Simulation summary

crystal & space group & system & method & remark & result & experiment \\
\hline
NiPt₅Zn₄ & P4/mmm, no. 123 & - & PET-OMat-S (machine-learned potential) & without LO-TO splitting & highest phonon wavenumber at q = 0 (without LO–TO splitting) 216 1/cm & - \\
Al₃Cr₄Ta & P4/mmm, no. 123 & - & r2SCAN meta-GGA & - & density ρ 6.797 g/cm³; average nearest-neighbor distance 2.642 Å; length of lattice vector a 3.086 Å; unit cell dimension c 12.06 Å; mean bond length between the Cr site and its 14 nearest neighbours 2.828 Å & - \\
Cd₅Se₅TeZn & Pmm2, no. 25 & - & M06-HF & - & calculated minimum direct band gap 6.306 eV & - \\
VWCN & P3m1 & +0.8% uniaxial strain along [1-100] & r2SCAN meta-GGA & - & calculated energy band gap 0.00 eV & - \\
LiB & P63/mmc & - & MACE-MPA-0 (machine-learned potential) & without LO-TO splitting & highest phonon wavenumber at q = 0 (without LO–TO splitting) 1175 1/cm & - \\
F₆OsRb & R3̄m, no. 166 & - & GGA-PBEsol & - & arithmetic mean of the Voigt and Reuss shear moduli 7.46 GPa; Young's modulus E in the Hill approximation 19.50 GPa; C11 31.31 GPa; C12 14.02 GPa; C13 7.39 GPa; C33 32.54 GPa & - \\
Mg2Ge3 & C2/m & - & rSCAN & - & heat of formation 0.09 eV/atom & - \\
C₆CrMo₂NbW₂ & Cm, no. 8 & (001) in-plane biaxial strain of -1.2% & r2SCAN meta-GGA & - & length of lattice vector a 5.750 Å; lattice constant b 5.549 Å; unit cell dimension c 7.732 Å; density ρ 10.64 g/cm³; average nearest-neighbor distance 2.147 Å; minimum first-shell coordination distance d_min of W 2.161 Å & - \\
AlGaS₂Se & Cm, no. 8 & - & HSE12 & - & calculated energy band gap 2.40 eV & - \\
C10H18Br2N4S2Sn & P-1 & - & optB88-vdW & - & calculated energy band gap 3.46 eV & - \\
Fe3Co4Si & I4/mmm & - & GGA-PBEsol & - & mean atomic volume 10.8 Å³/atom & - \\
C₃NTi₆ & C2, no. 5 & - & GGA-PBEsol & - & mean atomic volume 11.7 Å³/atom & - \\
Cs2MgPb & Cmcm & - & r2SCAN meta-GGA & doubtful & reciprocal of the direction-averaged inverse hole effective mass 0.947 mₑ & - \\
C₁₀H₁₂Cl₂CuN₄O₂ & P1̄, no. 2 & - & GGA-PBEsol & - & magnetic moment per atom 0.03 Bohr magnetons per atom & - \\
CrFe₂Ru & P4mm, no. 99 & - & PET-OMat-S (machine-learned potential) & not the ground state & softest optical mode frequency at q = 0 (negative if unstable) 153.0 1/cm & - \\
PtPd6Hg & P4/mmm & - & DFT-LDA & - & mean density of states in a window of roughly ±0.2 eV centred on E_F 1.679 states/eV per atom & - \\
In₄MgMnSe₈ & R3m, no. 160 & - & HSE06 hybrid DFT & not the ground state; doubtful: it includes the strain energy of another functional's geometry & heat of formation -0.79 eV/atom & - \\
La3Se4 & R-3m & - & r2SCAN+rVV10 & - & heat of formation -2.18 eV/atom & La3Se4 (I-43d): formation enthalpy -1340 kJ/mol, or -1.984 eV/atom (298 K) \\
sodium hexafluoroiridate(IV) (Na₂IrF₆) & P3̄1m, no. 162 & - & HSE06 hybrid DFT & - & calculated energy band gap 2.07 eV & - \\
Ba₂MgO₆Se & Fm3̄m, no. 225 & - & HSE06 hybrid DFT & - & calculated energy band gap 2.60 eV & - \\
PtSi₄Ti₃ & Pm, no. 6 & -1.5% axial strain in the [001] direction & r2SCAN meta-GGA & - & mean atomic volume 14.7 Å³/atom & - \\
Ba₂BiLi₂P & P6̄m2, no. 187 & - & GGA-PBEsol & without LO-TO splitting & highest phonon wavenumber at q = 0 (without LO–TO splitting) 383 1/cm & - \\
La₃Pt₄Sc & P4/mmm, no. 123 & with the lattice vectors of Ca₃ScPt₄ & GGA-PBEsol & - & C44 33.40 GPa; isotropic Poisson ratio (VRH) 0.420; speed of sound (longitudinal, polycrystalline) 3.895 km s⁻¹; polycrystalline transverse sound velocity 1.449 km s⁻¹; Debye temperature Θ_D from the average sound velocity 182.0 K & - \\
C₃NV₂Zr₂ & R3̄m, no. 166 & - & GGA-PBEsol & - & mean atomic volume 10.5 Å³/atom & - \\